First-principles data

KLiGeF6 (P312, #149) by GGA-PBEsol -> Hill-averaged shear modulus G_H 14.68 GPa, Young's modulus (Voigt–Reuss–Hill average) 37.74 GPa, single-crystal elastic constant C11 55.08 GPa, single-crystal elastic constant C12 22.03 GPa, single-crystal elastic constant C13 17.70 GPa
BiSb3Te6 (Cm, #8) by HISS -> calculated band gap E_g 0.79 eV [lab value: BiSb3Te6 (alloy, R-3m): band gap 0.17 eV (FTIR absorption edge)]
Rb2NaZrOF5 (I4mm, #107) by r2SCAN+D3(BJ)-ATM -> low-frequency dielectric constant 7.7
SrCaMgPSb (Cmc21, #36) by DFT-LDA -> effective mass of electrons 0.28 m₀
BeMgCd2Te4 (Cm, #8) by r²SCAN -> mean atomic volume 31.5 A^3/atom
AgCd2AlTe4 (I-42m), +3% biaxial strain in the (001) plane by TM -> mean atomic volume 32.4 A^3/atom
InGaPSb (P3m1, #156), +6.75% shear deformation between [0001] and [1-100] by MACE-MPA-0 (machine-learned potential) -> lowest zone-centre optic mode frequency (negative when imaginary) 51.33 cm⁻¹
NaBa2SbO (P4/mmm, #123) by MACE-MPA-0+D3(BJ) (machine-learned potential) -> compression modulus 42 GPa